DFT results

We ran DFT-PBE on LuBe2F7 (space group Cmmm) and found that its density is 2.59 g/cm³, its energy above competing phases is 16 meV/atom and its cohesive energy is 5.52 eV/atom.
We ran r2SCAN+rVV10 on BiEuLi (space group #62) and found that its density is 7.52 g/cm³, its energy above competing phases is -87 meV/atom, its cohesive energy is 3.16 eV/atom and its states at Fermi level is 0.11 per eV per atom.
We ran r2SCAN+rVV10 on RhTeCl (space group #10) and found that its density is 6.23 g/cm³, its cohesive energy is 3.65 eV/atom and its states at Fermi level is 0.515 per eV per atom.
When Ca2NiFeO4 (space group I4/mmm) is calculated with DFT (r2SCAN), the density is 4.63 g/cm³, the energy above competing phases is 80 meV/atom and the cohesive energy is 5.34 eV/atom.
We ran r2SCAN+rVV10 on Mg3PN (space group R-3c) and found that its density is 2.75 g/cm³, its energy above competing phases is -30 meV/atom and its cohesive energy is 3.68 eV/atom.
We ran hybrid DFT (HSE06) on ZrK3BBr10 (space group #161) and found that its calculated band gap is 4.14 eV.
We ran DFT-PBEsol on RbCN (space group #160) and found that its net moment is 0.00 μB/atom.
When CoHF3·H2O (space group #1) is calculated with DFT (r2SCAN), the energy of formation is -1.61 eV/atom.
When Tc2CoCaO6 (space group #26) is calculated with r2SCAN+U, the energy of formation is -2.00 eV/atom.
We ran DFT-PBE on Ir2CsO6 (space group #227) and found that its largest atomic moment is 0.15 μB, its magnetisation is 0.08 T, its size of the spin polarisation at Fermi level is 1 % and its lead of parallel spins over the best other order is 5 meV per magnetic atom.
We ran DFT (r2SCAN) on Nb3P7 (space group #8) and found that its volume is 16.1 Å³/atom.
When LiGeBO4 (space group #82) is calculated with DFT (r2SCAN), the volume is 10.0 Å³/atom. Experiment gives it a volume of 9.99 Å³/atom (diffraction).